PBE0 gives Sr₂Ag₂SeTeF₂ in P4mm, tetragonal a theoretical band gap Eg of 2.6 eV.

CAM-B3LYP+SOC gives Al3GaSb2Bi2 in Fmm2 a theoretical band gap Eg of 2.4 eV.

HISS gives TiIrAgAl6 in P4mm (on the lattice of TiIrCuAl6) a theoretical band gap Eg of 0.0 eV.

PBEsol predicts that Ti2VC2Si in P63mc has a theoretical band gap Eg of 0.0 eV.

LDA predicts that ZnV₂O₆ in Amm2, orthorhombic (at 2 GPa) has a theoretical band gap Eg of 1.4 eV. In the lab, ZnV2O6 (C2/m) at ambient pressure shows a band gap of 2.09 eV (powder, diffuse reflectance).

r2SCAN+rVV10 gives LaScS₂ in P4/mmm, tetragonal a theoretical band gap Eg of 0.0 eV.

HSE06 gives WTiSiGe₃ in C2, monoclinic a theoretical band gap Eg of 0.0 eV.

HSE06 gives HfV₃Ru₄ in P4/mmm, tetragonal a theoretical band gap Eg of 0.0 eV.

evGW0@r2SCAN gives AgCdPO4 in I-4 (on the lattice of NaCdPO4) a theoretical band gap Eg of 4.1 eV.

HSE12 predicts that InGa₅P₃As₃ in P3m1, trigonal has a theoretical band gap Eg of 1.4 eV.

vdW-DF3-opt2 predicts that TiNbVW in F-43m, cubic (+0.75% isotropic strain within the (001) plane) has a theoretical band gap Eg of 0.0 eV.

sX-LDA predicts that rock-salt GaN (uniaxially strained by +2% along [001], zero transverse strain) has a theoretical band gap Eg of 1.4 eV. As measured, unstrained GaN (hexagonal) has a band gap of 3.4 eV (298 K, direct, approximate).

HSE06 gives InNbO4 in F-43m a theoretical band gap Eg of 6.0 eV.

rMS-RPBEl predicts that CaSn₂Se₃ in Immm, orthorhombic has a theoretical band gap Eg of 0.6 eV.

SCAN+rVV10 gives LaHI₂ in P6₃/mmc, hexagonal a theoretical band gap Eg of 3.3 eV.

r2SCAN+rVV10 predicts that ZnWSe₄ in C2/c, monoclinic has a theoretical band gap Eg of 0.0 eV.

SCAN gives Cs₂Na₂TiTe₄ in C222, orthorhombic a theoretical band gap Eg of 1.7 eV.

HSE06+D3 gives GaAsSe₄ in P-42c, tetragonal a theoretical band gap Eg of 2.1 eV.

BLYP predicts that KCu₄P₃ in R-3m, rhombohedral has a theoretical band gap Eg of 0.0 eV.

HSE06 gives SrLaAuSTe₂ in Cmcm, orthorhombic (-1.6% isotropic strain within the (001) plane) a theoretical band gap Eg of 1.4 eV.

r2SCAN predicts that Hf₂NiAu in P4mm, tetragonal (at the lattice parameters of Ti₂NiAu) has a theoretical band gap Eg of 0.0 eV.

HSE06 predicts that CdBe₃S₄ in R3m, rhombohedral (at 0.5 GPa) has a theoretical band gap Eg of 2.9 eV.

r2SCAN-L predicts that MgSi in P2₁/m, monoclinic has a theoretical band gap Eg of 0.0 eV.

PBEsol gives Cu₂GaBS₄ in I-42m, tetragonal a theoretical band gap Eg of 0.7 eV.

PBEsol predicts that Y₆MoO₁₂ in R-3, rhombohedral (uniaxially strained by +3% along [11-20], zero transverse strain) has a theoretical band gap Eg of 2.4 eV.

TM gives NbWB in Cmcm, orthorhombic a theoretical band gap Eg of 0.0 eV.

optB88-vdW predicts that ScInSb2S6 in R3m (-1.5% biaxial strain in the (0001) plane) has a theoretical band gap Eg of 0.6 eV.

GW (G0W0 from r2SCAN) predicts that Ba2ZnSeO6 in Fm-3m has a theoretical band gap Eg of 1.3 eV.

r2SCAN predicts that CuAg₃Ge₂S₄Te₂ in P1, triclinic has a theoretical band gap Eg of 0.4 eV.

PBEsol predicts that Rb₄GaBr₅ in I4, tetragonal (at the lattice parameters of K₄GaBr₅) has a theoretical band gap Eg of 3.2 eV.

MS0 gives ordered Al₀.₇₅Ga₀.₂₅N in P-43m, cubic a theoretical band gap Eg of 4.0 eV. As measured, Al0.75Ga0.25N (alloy, wurtzite, P63mc) has a band gap of 5.25 eV (film, 300 K, deep-UV photoluminescence).

HSE06 gives ordered Sc₀.₆Ga₀.₂Al₀.₂N in R3m, rhombohedral (+3% strain applied along the [0001] axis) a theoretical band gap Eg of 3.2 eV.